{"compound": "wurtzite GaAs", "method": "DFT (LDA)", "theoretical band gap [eV]": 0.50, "expt.": "GaAs (F-43m): band gap 1.35 eV (direct)"}
{"compound": "orthorhombic ZnGeN2", "system": "+1.5% shear deformation between [001] and [010]", "method": "HSE06@PBE", "theoretical band gap [eV]": 3.26, "expt.": "unstrained ZnGeN2 (Pna21): band gap 3.2 eV"}
{"compound": "Ga2Al2Sb3P", "space_group": "P3m1", "system": "-1.5% biaxial strain in the (0001) plane", "method": "TPSS", "theoretical band gap [eV]": 0.27}
{"compound": "cadmoselite (CdSe)", "system": "+1.5% biaxial strain parallel to (0001)", "method": "DFT (PBE)", "theoretical band gap [eV]": 0.49, "expt.": "unstrained CdSe (P63mc): band gap 1.7 eV (300 K)"}
{"compound": "AlGa3InY3N8", "space_group": "Pm, No. 6", "system": "+2% uniaxial deformation along [001]", "method": "HSE06@PBE", "theoretical band gap [eV]": 2.18}
{"compound": "wurtzite GaP", "method": "DFT (r2SCAN)", "theoretical band gap [eV]": 1.73, "expt.": "GaP (P63mc): band gap 2.19 eV (nanostructure, film, 10 K, photoluminescence excitation)"}
{"compound": "ordered WGe0.5Si1.5", "space_group": "Pm, No. 6", "system": "-1.5% uniaxial deformation along [001]", "method": "DFT (LDA)", "theoretical band gap [eV]": 0.00}
{"compound": "ordered AlP0.5Sb0.5", "space_group": "R3m, No. 160", "system": "-1.6% biaxial strain parallel to (11-20)", "method": "HSE06@PBE", "remark": "doubtful: the step to a band edge, which was taken from another method's bands, may not hold here", "theoretical band gap [eV]": 0.85}
{"compound": "ordered Mg0.25Zn0.75O", "space_group": "Cm, No. 8", "method": "HSE06@PBE", "theoretical band gap [eV]": 3.00, "expt.": "Mg0.25Zn0.75O (alloy, P63mc): band gap 3.83 eV (film, optical absorption)"}
{"compound": "ordered Sc0.5Al0.5N", "space_group": "C2/m, No. 12", "system": "-0.8% biaxial strain parallel to (010)", "method": "B3LYP", "theoretical band gap [eV]": 2.34}
{"compound": "SnCs2Br4Cl2", "space_group": "I4/mmm, No. 139", "system": "in the Rb2SnBr4Cl2 lattice", "method": "hybrid DFT (HSE06)", "theoretical band gap [eV]": 2.50}
{"compound": "SbB7N8", "space_group": "P-6m2", "method": "DFT (r2SCAN)", "theoretical band gap [eV]": 0.00}
{"compound": "YNaRb2F6", "space_group": "Fm-3m, No. 225", "system": "in the Cs2NaYF6 lattice", "method": "DFT (PBE)", "theoretical band gap [eV]": 6.21}
{"compound": "wurtzite AlP", "system": "+2.25% shear deformation between [11-20] and [0001]", "method": "hybrid DFT (HSE06)", "theoretical band gap [eV]": 2.72, "expt.": "unstrained AlP (F-43m): band gap 2.45 eV (300 K, indirect absorption edge)"}
{"compound": "cubic TiBaO3", "space_group": "Pm-3m, No. 221", "system": "at 3 GPa", "method": "hybrid DFT (HSE06)", "theoretical band gap [eV]": 3.08, "expt.": "TiBaO3 (Pm-3m) at ambient pressure: band gap 3.41 eV (thermal gap from high-temperature equilibrium conductivity (above 600 C), conductivity minimum vs PO2)"}
{"compound": "NaLiTaNbO6", "space_group": "R3", "system": "+0.5% uniaxial strain along [1-100]", "method": "RPBE", "theoretical band gap [eV]": 3.13}
{"compound": "monoclinic HfO2", "space_group": "P21/c", "method": "HSE06@PBE", "theoretical band gap [eV]": 5.78, "expt.": "band gap 5.7 eV (monoclinic)"}
{"compound": "LaAlO3", "space_group": "Imma", "system": "-3% biaxial strain in the (001) plane, other dimensions held", "method": "DFT (PBEsol)", "theoretical band gap [eV]": 3.53, "expt.": "unstrained LaAlO3 (perovskite, R-3c): band gap 5.6 eV"}
{"compound": "monoclinic TaBiBa2O6", "method": "GW (G0W0 from PBE)", "theoretical band gap [eV]": 3.44, "expt.": "TaBiBa2O6 (R-3): band gap 3.2 eV (film, 40 nm, optical absorption)"}
{"compound": "Ge", "space_group": "P43212", "method": "HSEsol", "remark": "doubtful: the step to a band edge, which was taken from another method's bands, may not hold here", "theoretical band gap [eV]": 0.71}
{"compound": "LiAsO2", "space_group": "P4mm, No. 99", "method": "GW (G0W0 from PBE)", "theoretical band gap [eV]": 2.09}
{"compound": "RuVO4", "space_group": "Cmmm", "system": "+1% biaxial strain in the (001) plane, other dimensions held", "method": "DFT (PBEsol)", "theoretical band gap [eV]": 0.00}
{"compound": "YGaN2", "space_group": "R-3m", "system": "on the lattice of ScGaN2", "method": "DFT (PBEsol)", "theoretical band gap [eV]": 1.09}
{"compound": "GaInSe3", "system": "two-dimensional (2D) nanosheet", "method": "DFT (LDA)", "theoretical band gap [eV]": 0.34}
{"compound": "GeSiO4", "space_group": "Cmmm", "system": "+2% biaxial strain in the (001) plane", "method": "PBE0@PBE", "theoretical band gap [eV]": 5.54}
{"compound": "CuAu2Pd", "space_group": "P3m1, No. 156", "system": "at 8 GPa", "method": "DFT (PBEsol)", "theoretical band gap [eV]": 0.00}
{"compound": "Hf3ZrS8", "space_group": "C2/m", "system": "+3% biaxial strain in the (100) plane", "method": "HSE06@PBE", "theoretical band gap [eV]": 1.83}
{"compound": "TiZrPbSrO6", "space_group": "Pm, No. 6", "method": "B3LYP", "theoretical band gap [eV]": 4.51}
{"compound": "Au2CaSi2", "space_group": "I4/mmm, No. 139", "method": "DFT (PBE)", "theoretical band gap [eV]": 0.00}
{"compound": "ordered Ga0.25Al0.75Sb0.5As0.5", "space_group": "R3m, No. 160", "method": "rSCAN", "remark": "doubtful: the gap is so narrow that the bands may be crossed or inverted", "theoretical band gap [eV]": 0.12}
{"compound": "NbC", "space_group": "F-43m, No. 216", "system": "+0.75% uniaxial deformation along [111]", "method": "DFT (PBEsol)", "theoretical band gap [eV]": 0.00, "expt.": "unstrained NbC (Fm-3m): band gap 0 eV (a metal, no gap)"}
{"compound": "MnScSr2O5F", "space_group": "Pmmm, No. 47", "method": "HSEsol", "remark": "not the ground state", "theoretical band gap [eV]": 0.00}